Crystal	Symmetry	System	Functional	Result	expt.
cubic Ni2Mn3Si	Fd-3m, #227	+1% isotropic strain within the (001) plane	DFT (PBEsol)	mean atomic volume 12.3 Å^3/atom	-
tetragonal Zn4MnBe8	I4/mmm, #139	-	DFT (PBE)	maximum local spin moment 3.050 Bohr magnetons	-
monoclinic Al2GaInO6	Cm, #8	-0.5% isotropic strain within the (001) plane	DFT-LDA	mean atomic volume 10.1 Å^3/atom	-
rhombohedral ordered Sc0.5In0.5N	R-3m, #166	-	PET-MAD-S 1.6 (machine-learned potential)	elastic tensor component C44 106.4 GPa; Poisson's ratio from the Hill-averaged bulk and shear moduli 0.241; longitudinal wave velocity of the polycrystalline aggregate 7.457 km s⁻¹; aggregate shear-wave velocity V_S 4.357 km s⁻¹; Debye temperature from elastic constants 630.2 K	-
orthorhombic AuAgS	Pnma, #62	-	PET-OMAD-S (machine-learned potential)	ΔE_f 0.07 eV/atom	-
monoclinic Sn5ZnO6	Cm, #8	-	r²SCAN+rVV10	electron effective mass m* 0.31 m0	-
SnSi3O8	Immm	-	DFT (PBEsol)	aggregate shear-wave velocity V_S 5.385 km s⁻¹; Debye temperature from elastic constants 858.8 K	-
monoclinic MoTaSe4	Cm, #8	-	PBE+D3(BJ)	mean atomic volume 20.2 Å^3/atom	-
monoclinic TiCrCN	Cm, #8	biaxially strained by +1.5% in the (001) plane, cell otherwise fixed	DFT-LDA	mean density of states in a window of roughly ±0.4 eV centred on E_F 0.489 states/eV per atom; maximum local spin moment 1.397 Bohr magnetons	-
cubic ordered KI0.75Cl0.25	Pm-3m, #221	-	PBE+D3	hole eff. mass (directional harmonic avg.) 1.169 m0	-
rhombohedral SnCaO3	R-3, #148	at 3 gigapascals	DFT (PBEsol)	a 5.483 Å; length of lattice vector c 15.07 Å; theoretical density 5.250 g cm⁻³; mean distance to the closest neighbouring atom 2.094 Å; minimum first-shell distance around O 2.052 Å; longest O bond length in the first coordination shell 2.420 Å	SnCaO3 (R-3) at ambient pressure: a = 5.487, c = 15.287 Å (diffraction); SnCaO3 (perovskite type, Pnma) at ambient pressure: density 5.572 g/cm³ (X-ray cell volume)
cubic HfB	Fm-3m, #225	using the HfC cell parameters	DFT (PBEsol)	mean density of states in a window of roughly ±0.2 eV centred on E_F 0.477 states/eV per atom; ⟨v_F⟩ 7.406 10⁵ m/s	-